Calculated properties

Task: estimate the PBEsol result for tetragonal Al2AsSb (space group P-4m2, no. 115) ((001) in-plane biaxial strain of +2%, no out-of-plane cell relaxation) (remark: without LO-TO splitting).
Answer: highest Γ-point phonon frequency 340 1/cm

Task: estimate the PBEsol result for cubic Mg2SiO4 (space group Fd-3m, no. 227) ((001) plane strained biaxially by -1.6%) (remark: without LO-TO splitting).
Answer: highest Γ-point phonon frequency 831 1/cm
When unstrained Mg2SiO4 (Fd-3m) is measured, the highest zone-centre phonon is 834 cm⁻¹ (Raman).

Q: What does r²SCAN give for LaSCl (space group P4/nmm) (remark: without LO-TO splitting)?
A: The highest Γ-point phonon frequency is 289 1/cm.

Task: estimate the PBEsol result for trigonal CaCd2P2 (space group P-3m1, no. 164) (remark: without LO-TO splitting).
Answer: highest Γ-point phonon frequency 254 1/cm

Q: What does PBEsol give for trigonal TiAl (space group P-3m1, no. 164) (remark: without LO-TO splitting)?
A: The highest Γ-point phonon frequency is 349 1/cm.

Q: What does PBEsol give for WNbSi4 (space group P4/mmm) (remark: without LO-TO splitting)?
A: The highest Γ-point phonon frequency is 408 1/cm.

Q: What does r²SCAN give for AlB2-type TiB2 (uniaxial [1-100] strain of +1.2%) (remark: without LO-TO splitting)?
A: The highest Γ-point phonon frequency is 881 1/cm.

Q: What does PBEsol give for Hf2ZrNbN4 (space group I-4m2) (remark: without LO-TO splitting)?
A: The highest Γ-point phonon frequency is 552 1/cm.

Task: estimate the SevenNet-0 (machine-learned potential) result for hexagonal W2TaC3 (space group P-6m2, no. 187) (remark: without LO-TO splitting).
Answer: highest Γ-point phonon frequency 646 1/cm

Q: What does PBEsol give for cubic BeTe (space group F-43m, no. 216) (remark: without LO-TO splitting)?
A: The highest Γ-point phonon frequency is 472 1/cm.
When BeTe (F-43m) is measured, the highest zone-centre phonon is 461 cm⁻¹ (film, Raman scattering).

Task: estimate the PET-OMAD-S (machine-learned potential) result for LiAsF6 (space group R-3) (remark: without LO-TO splitting).
Answer: highest Γ-point phonon frequency 665 1/cm
In experiments on it, the highest zone-centre phonon is 712 cm⁻¹ (powder, infrared absorption).

Task: estimate the PBEsol result for anti-CdCl2-type Cs2O (space group R-3m) (remark: without LO-TO splitting).
Answer: highest Γ-point phonon frequency 287 1/cm